{"formula": "tetragonal intermetallic RuAl2", "sg": "I4/mmm, No. 139", "xc": "PBEsol", "remark": "without LO-TO splitting", "maximum zone-center phonon frequency (no LO-TO splitting) [cm⁻¹]": 455}
{"formula": "orthorhombic hafnium niobium oxide (Hf3NbO8)", "sg": "Pmm2, No. 25", "xc": "SevenNet-0 (machine-learned potential)", "remark": "without LO-TO splitting", "maximum zone-center phonon frequency (no LO-TO splitting) [cm⁻¹]": 617}
{"formula": "Mn3O4", "sg": "F-43m", "xc": "CHGNet 0.3.0 (machine-learned potential)", "remark": "without LO-TO splitting", "maximum zone-center phonon frequency (no LO-TO splitting) [cm⁻¹]": 459, "expt.": "Mn3O4 (tetragonal spinel, I41/amd): highest zone-centre phonon 660 cm⁻¹ (single crystal, 300 K, Raman scattering)"}
{"formula": "CdHgTe2", "sg": "P3m1", "case": "+0.5% uniaxial strain along [11-20]", "xc": "PBE", "remark": "without LO-TO splitting", "maximum zone-center phonon frequency (no LO-TO splitting) [cm⁻¹]": 133}
{"formula": "trigonal tungsten aluminum nitride (WAlN2)", "sg": "P3m1, No. 156", "xc": "PET-MAD-S 1.6 (machine-learned potential)", "remark": "without LO-TO splitting", "maximum zone-center phonon frequency (no LO-TO splitting) [cm⁻¹]": 711}
{"formula": "orthorhombic PbSi3Ge4", "sg": "Pmm2, No. 25", "xc": "PET-OMAD-S (machine-learned potential)", "remark": "without LO-TO splitting", "maximum zone-center phonon frequency (no LO-TO splitting) [cm⁻¹]": 391}
{"formula": "L12 trinickel silicide", "case": "+3.6% biaxial strain in the (111) plane", "xc": "GFN1-xTB (tight binding)", "remark": "without LO-TO splitting", "maximum zone-center phonon frequency (no LO-TO splitting) [cm⁻¹]": 157}
{"formula": "InGaSb2", "sg": "R-3m", "xc": "PBE", "remark": "without LO-TO splitting", "maximum zone-center phonon frequency (no LO-TO splitting) [cm⁻¹]": 115}